1. CaMgSbI in R3̄m, sheet, thickness 1 layer: rVV10 calculated minimum vertical band gap 1.970 eV
2. YRh₂Zn₂ in P4/mbm: DFT (PBEsol) bulk modulus B0 146 GPa
3. NiSe in P4₂/mnm: PET-OMat-S (machine-learned potential) heat of formation -0.23 eV/atom [experiment: NiSe (phase not stated): formation enthalpy = -74.9 kJ/mol (298 K)]
4. V₃PtN in C2/m, (100) facet, film 13.2 angstroms in thickness: DFT (r2SCAN) vacuum work function 4.91 eV
5. ordered YIn₀.₂Al₀.₈ in P4/mmm: SOGGA (remark: doubtful: it includes the strain energy of another functional's geometry) heat of formation -0.45 eV/atom
6. FePd₂Ni₅ in I4/mmm, (100) facet, film 5.5 angstroms in thickness: DFT (PBEsol) total magnetic moment per atom 0.90 μ_B/atom
7. Y₅PtS₄ in I4/mmm: hybrid DFT (HSE06) density of states N(E) averaged over approximately EF ± 0.4 eV 0.425 states/eV per atom
8. Rh2CuSi in Fm-3m, Mn substituting for Cu, 1 in 8: PET-OMat-S (machine-learned potential) ΔE_sub -0.21 eV
9. Y8CSe3S4 in R-3m, neutral Se vacancy, 32-atom cell: DFT (PBEsol) density of states N(E) averaged over approximately EF ± 0.4 eV 0.356 states/eV per atom
10. MgSc₂GeO₆ in R3, Zr_Sc (site 1 of 2), sublattice concentration 1/14: vdW-DF-cx (remark: doubtful: it includes the strain energy of another functional's geometry) ΔE_sub 2.38 eV
11. ordered W₀.₅Mo₀.₅Ge₀.₅Si₁.₅ in P4mm, In_Si (next to 1 Ge, 4 Mo, 4 Si and 1 W), biaxial ε∥ = +0.75% on (001), 8.33% In: WC density of states N(E) averaged over approximately EF ± 0.4 eV 0.230 states/eV per atom
12. trigonal LaF₃, Se_F (next to 8 F and 4 La), sublattice concentration 1/18: DFT (r2SCAN) calculated largest energy gap near the Fermi level 2.584 eV, calculated electronic gap between occupied and empty levels 1.296 eV [experiment: undoped LaF3 (P-3c1): band gap = 11.2 eV (at an unstated temperature)]